Computed values

Task: estimate the GGA-PBE result for BaB8C (space group P4/mmm).
Answer: cell volume per atom 10.9 A^3/atom

Q: What does r²SCAN give for Li2Sr2BN3 (space group P-6m2)?
A: The net spin moment is 0.00 μB/atom.

Task: estimate the r²SCAN result for copper diphosphide (CuP2) (space group P21/c).
Answer: net spin moment 0.00 μB/atom

Q: What does r2SCAN+rVV10 give for CrP2O7 (space group P21)?
A: The mass density is 3.10 g/cm³ and the cohesive energy of the solid is 5.37 eV/atom.

Task: estimate the r²SCAN result for cesium sodium iron oxide (CsNaFe2O4) (space group Pma2).
Answer: mass density 4.05 g/cm³, energy relative to competing phases 31 meV/atom and cohesive energy of the solid 4.56 eV/atom

Q: What does r2SCAN+rVV10 give for Cr4C2SCl2 (space group P63/mmc)?
A: The cell volume per atom is 13.2 A^3/atom.

Q: What does r²SCAN give for strontium calcium niobium nitride (Sr2CaNbN3) (space group P21/m)?
A: The cell volume per atom is 19.2 A^3/atom.

Task: estimate the HSEsol result for vacancy-ordered double perovskite cesium hexabromoplatinate(IV) (space group Fm-3m).
Answer: net spin moment 0.00 μB/atom

Q: What does r²SCAN give for Cs2GeSi (space group P-42m)?
A: The cell volume per atom is 52.1 A^3/atom.

Task: estimate the r²SCAN result for sodium monosulfide (Na2S) (space group Pnma).
Answer: cell volume per atom 21.1 A^3/atom
When Na2S (Fm-3m) is measured, the volume is 23.39 Å³/atom (diffraction).

Q: What does r2SCAN+D4 give for Hg3Te2Cl2 (space group I213)?
A: The E_f is -0.55 eV/atom.

Task: estimate the HSE result for K3La3Te2S4 (space group P-3m1).
Answer: calculated Eg^dir 2.69 eV

Q: What does GGA-PBE give for Ir3Sn intermetallic (space group Pm-3m)?
A: The mass density is 18.25 g/cm³, the cohesive energy of the solid is 6.22 eV/atom and the D(EF) is 1.15 per eV per atom.

Task: estimate the r2SCAN+rVV10 result for potassium copper niobium sulfide (K2CuNbS4) (space group Fddd).
Answer: cell volume per atom 25.6 A^3/atom
Experiment gives it a volume of 26.50 Å³/atom (diffraction).

Task: estimate the r²SCAN result for lutetium hafnium niobium oxide (LuHfNbO6) (space group Pc).
Answer: mass density 8.56 g/cm³, energy relative to competing phases 38 meV/atom and cohesive energy of the solid 7.31 eV/atom

Task: estimate the r2SCAN+rVV10 result for B7O9F3 (space group P1).
Answer: cell volume per atom 11.5 A^3/atom

Task: estimate the r²SCAN result for Na2RhGeO6 (space group R3).
Answer: calculated band gap 0.59 eV

Task: estimate the HSE06+D3 result for HfGeS3 (space group P21/m).
Answer: calculated band gap 1.17 eV

Task: estimate the GGA-PBE result for Zr5Ta3C8 (space group R-3m).
Answer: E_f -0.80 eV/atom

Task: estimate the HSE result for C2I5Cl9 (space group P1).
Answer: calculated Eg^dir 2.40 eV

Q: What does r2SCAN+D4 give for α-platinic oxide (space group P-3m1)?
A: The net spin moment is 0.00 μB/atom.

Task: estimate the r2SCAN+rVV10 result for rubidium sodium tantalum sulfide (Rb2NaTaS4) (space group C2).
Answer: E_f -1.38 eV/atom

Q: What does r²SCAN give for manganese nickel gold antimonide (Mn2NiAuSb2) (space group R3m)?
A: The net spin moment is 1.50 μB/atom.

Task: estimate the r²SCAN result for KMo2Se4 (space group Pmm2).
Answer: E_f -0.80 eV/atom

Q: What does r²SCAN give for lutetium hafnate (Lu2Hf2O7) (space group Ama2)?
A: The net spin moment is 0.00 μB/atom.

Task: estimate the r²SCAN result for cesium rubidium lanthanum fluoride (CsRb2LaF6) (space group R3).
Answer: E_f -3.51 eV/atom

Q: What does r²SCAN give for L12 Pd3Pb?
A: The E_f is -0.32 eV/atom.
When it is measured, the formation enthalpy is -118 kJ/mol (give or take 0.032, by direct synthesis calorimetry).

Q: What does a study of an altermagnet's splitting in HSE06 (with r2SCAN+U's k-mesh correction) give for Cr2SiO5 (space group C2/c)?
A: The mean altermagnetic spin-splitting energy calculated with the HSE06 hybrid functional is 0.072 eV.

Q: What does r²SCAN give for barium manganese ruthenium arsenide (Ba2MnRu3As4) (space group P4/nmm)?
A: The cell volume per atom is 22.0 A^3/atom.

Q: What does r²SCAN give for ScHCl2 (space group P63/mmc)?
A: The mass density is 2.75 g/cm³, the energy relative to competing phases is 5 meV/atom and the cohesive energy of the solid is 4.08 eV/atom.

Task: estimate the r2SCAN+U result for strontium nickel oxide (Sr3Ni2O6) (space group C2/c).
Answer: cell volume per atom 12.9 A^3/atom

Task: estimate the r²SCAN result for HfIrBe intermetallic (space group Pnma).
Answer: mass density 14.52 g/cm³, energy relative to competing phases 58 meV/atom, cohesive energy of the solid 6.59 eV/atom and D(EF) 0.51 per eV per atom